With GFN1-xTB (tight binding), we obtain for a freestanding sheet of lead selenide (biaxial in-plane strain ε = +4.8%) (remark: without LO-TO splitting) a maximum zone-center phonon frequency (no LO-TO splitting) of 204 cm-1.
Calculations on Ag2SnBr6 (Fm-3m) with GGA-PBE (remark: without LO-TO splitting) yield a maximum zone-center phonon frequency (no LO-TO splitting) of 206 cm-1.
Calculations on KBBF (KBe2BO3F2) (R32) (ε_biax = -0.75% in the (0001) plane) with GGA-PBE (remark: without LO-TO splitting) yield a maximum zone-center phonon frequency (no LO-TO splitting) of 1292 cm-1.
With MACE-MPA-0+D3(BJ) (machine-learned potential), we obtain for zirconium germanate (I-4m2) (remark: without LO-TO splitting) a maximum zone-center phonon frequency (no LO-TO splitting) of 697 cm-1. In experiments on ZrGeO4 (I41/a), the highest zone-centre phonon is 802 cm⁻¹ (powder, Raman spectroscopy).
With PET-MAD-S 1.6 (machine-learned potential), we obtain for InGaPAs (P3m1) (remark: without LO-TO splitting) a maximum zone-center phonon frequency (no LO-TO splitting) of 316 cm-1.
With GGA-PBE, we obtain for AgCrTe2 (R3m) (ε_biax = +2% in the (0001) plane) (remark: without LO-TO splitting) a maximum zone-center phonon frequency (no LO-TO splitting) of 209 cm-1.
Calculations on InAlPSb (R3m) with GGA-PBEsol (remark: without LO-TO splitting) yield a maximum zone-center phonon frequency (no LO-TO splitting) of 410 cm-1.
With GGA-PBE, we obtain for epsilon-FeSi (P213) (remark: without LO-TO splitting) a maximum zone-center phonon frequency (no LO-TO splitting) of 464 cm-1. In the lab, it shows a highest zone-centre phonon of 466 cm⁻¹ (cubic, single crystal, 20 K, infrared reflectivity with Kramers-Kronig analysis).
With SevenNet-0 (machine-learned potential), we obtain for MgH4As2O8 (P-1) (remark: without LO-TO splitting) a maximum zone-center phonon frequency (no LO-TO splitting) of 3206 cm-1.
With PET-OMat-S+D3(BJ) (machine-learned potential), we obtain for ordered In0.5Ga0.5P (P3m1) (ε_biax = +3% in the (0001) plane) (remark: without LO-TO splitting) a maximum zone-center phonon frequency (no LO-TO splitting) of 353 cm-1. Experimentally, unstrained In0.5Ga0.5P (alloy, F-43m) has a highest zone-centre phonon of 372 cm⁻¹ (infrared transmission).
Calculations on Zr2GeSiO8 (Cmm2) (using the Zr2TiSiO8 cell parameters) with GGA-PBE (remark: without LO-TO splitting) yield a maximum zone-center phonon frequency (no LO-TO splitting) of 778 cm-1.
Calculations on zinc-blende GaP (F-43m) (+0.8% biaxial strain in the (001) plane) with PBE+D3 (remark: without LO-TO splitting) yield a maximum zone-center phonon frequency (no LO-TO splitting) of 356 cm-1. As measured, unstrained GaP (zinc blende, F-43m) has a highest zone-centre phonon of 367 cm⁻¹ (Raman spectroscopy).
Calculations on L10 FeNi (P4/mmm) (-1% biaxial strain in the (001) plane) with AM05 (remark: without LO-TO splitting) yield a maximum zone-center phonon frequency (no LO-TO splitting) of 310 cm-1.
With LDA, we obtain for rock-salt indium arsenide (remark: without LO-TO splitting) a maximum zone-center phonon frequency (no LO-TO splitting) of 125 cm-1. In the lab, InAs (F-43m) shows a highest zone-centre phonon of 215 cm⁻¹ (polycrystal, far-infrared reflectivity).
With PET-OMat-S (machine-learned potential), we obtain for BaSrV2O6 (P-6m2) (remark: without LO-TO splitting) a maximum zone-center phonon frequency (no LO-TO splitting) of 667 cm-1.
With GGA-PBE, we obtain for Hg2SeTe (P-4m2) (remark: without LO-TO splitting) a maximum zone-center phonon frequency (no LO-TO splitting) of 137 cm-1.